Compound	Space group	Theory	B0 [GPa]	expt.
triclinic PdGe7V16O48	P-1, no. 2	r²SCAN+U	188	-
tetragonal CuZn2CoS4	I-42m, no. 121	DFT (r2SCAN)	79	-
orthorhombic CaPtAl	Pnma, no. 62	DFT (r2SCAN)	90	-
orthorhombic Zn(NH2)F	Pmm2, no. 25	r²SCAN+rVV10	48	-
Li3Sc5Co4	P4/mmm	DFT (r2SCAN)	41	-
monoclinic La2ZnTiO6	P2_1/c, no. 14	DFT (r2SCAN)	165	-
orthorhombic Sb2Te3	Pmma, no. 51	r²SCAN+rVV10	31	Sb2Te3 (R-3m): bulk modulus = 40 GPa (equation of state with B' = 4.0)
Na(NH3)I	P21/m	r²SCAN+rVV10	11	-
W6PoSe5S6	C2/m	r²SCAN+D4	51	-
tetragonal Ni8Pt8B	I4/mmm, no. 139	DFT (r2SCAN)	224	-
trigonal TlTiTe2	P-3m1, no. 164	DFT (r2SCAN)	38	-
cubic ordered CdSe0.5S0.5	P2_13, no. 198	r²SCAN+rVV10	56	-